Calculated properties

As measured, NaNbO3 (Pbcm) has a band gap of 3.48 eV. When rhombohedral sodium niobium oxide (R3c, no. 161) is calculated with PBEsol, the calculated electronic band gap is 2.66 eV.
We ran HSE06@PBE on La3YAl4O12 (lanthanum yttrium aluminum oxide) (Im-3m, no. 229) and found that its calculated electronic band gap is 5.06 eV.
We ran HSE03 on ordered In0.2Al0.8P (R3m, no. 160) and found that its calculated electronic band gap is 1.61 eV.
We ran HSE06@PBE on Sb2Se2Te (R3m) (remark: doubtful: the step to a band edge, which was taken from another method's bands, may not hold here) and found that its calculated electronic band gap is 0.21 eV.
When ZnO (wurtzite, P63mc) is measured, the band gap is 3.4 eV (300 K). We ran HSE06 on rock salt zinc(II) oxide (Fm-3m, no. 225) and found that its calculated electronic band gap is 2.40 eV.
We ran PBE on a (11-20) slab of YScInN3 (yttrium scandium indium nitride) (P3m1, no. 156) (6.7 Å slab) and found that its calculated electronic band gap is 0.92 eV.
Experimentally, bulk SnS2 (P-3m1) has a band gap of 2.14 eV (300 K, optical absorption). We ran HSE06@PBE on a (110) slab of tin(IV) sulfide (I-42d, no. 122) (6.1 Å slab) and found that its calculated electronic band gap is 1.99 eV.
Measurements on bulk MgO (Fm-3m) find a band gap of 7.8 eV. We ran SCAN on a (001) slab of magnesia (12.6 Å slab) and found that its calculated electronic band gap is 4.26 eV.
When Mg2CdZnO4 (magnesium cadmium zinc oxide) (Pmm2, no. 25) is calculated with PBEsol, the calculated electronic band gap is 1.27 eV.
As measured, Ba0.5Sr0.5TiO3 (alloy, Pm-3m) has an optical gap of 3.96 eV (film). We ran SCAN on BaSrTi2O6 (I4mm) and found that its calculated electronic band gap is 2.17 eV.
We ran PBEsol on a (001) film of ZnPt (about 7 Å thick) and found that its calculated electronic band gap is 0.00 eV.
Experimentally, bulk RuSi (P213) has a band gap of 0.31 eV (activated resistivity). We ran PW91 on the (110) surface of CsCl-type RuSi (Pm-3m) (10.4 Å film) and found that its calculated electronic band gap is 0.00 eV.
When Nb2Se8I (I422, no. 97) is calculated with r²SCAN, the calculated electronic band gap is 0.00 eV.
When YAlInN3 (P3m1) is calculated with PBEsol, the calculated electronic band gap is 1.52 eV.
When Li2PdH4 (lithium palladium hydride) (I4/mmm, no. 139) is calculated with PBE, the calculated electronic band gap is 1.34 eV.
When Pt3PdSi4 (Pm) is calculated with revPBE, the calculated electronic band gap is 0.00 eV.
In the lab, bulk FeB (Pnma) shows a band gap of 0 eV (a metal, no gap). When a (001) slab of iron monoboride (Cmcm, no. 63) (4.4 Å slab) is calculated with r²SCAN, the calculated electronic band gap is 0.00 eV.
When Na2Ag2STe (P4mm) is calculated with PBEsol (remark: doubtful: the gap is so narrow that the bands may be crossed or inverted), the calculated electronic band gap is 0.11 eV.
In experiments on ZnS (F-43m), the band gap is 3.68 eV (zincblende, 300 K). When zinc blende ZnS is calculated with GW (G0W0@PBE), the calculated electronic band gap is 3.24 eV.
When a sheet of VSe2 (P-3m1) (1 layer) is calculated with PBE, the calculated electronic band gap is 0.00 eV.
We ran HSE06@PBE on a sheet of SnPtS4 (tin platinum sulfide) (P2/m, no. 10) (2-layer) and found that its calculated electronic band gap is 2.07 eV.
We ran PBEsol on Sn4C3Ge (P3m1, no. 156) and found that its calculated electronic band gap is 0.00 eV.
When a (010) slab of Ga3NPAs (Cm, no. 8) (5.5 Å slab) is calculated with r2SCAN+D3(BJ), the calculated electronic band gap is 0.96 eV.
We ran r²SCAN on the (11-20) surface of HgZnTe2 (R3m) (11.1 Å film) and found that its calculated electronic band gap is 1.21 eV.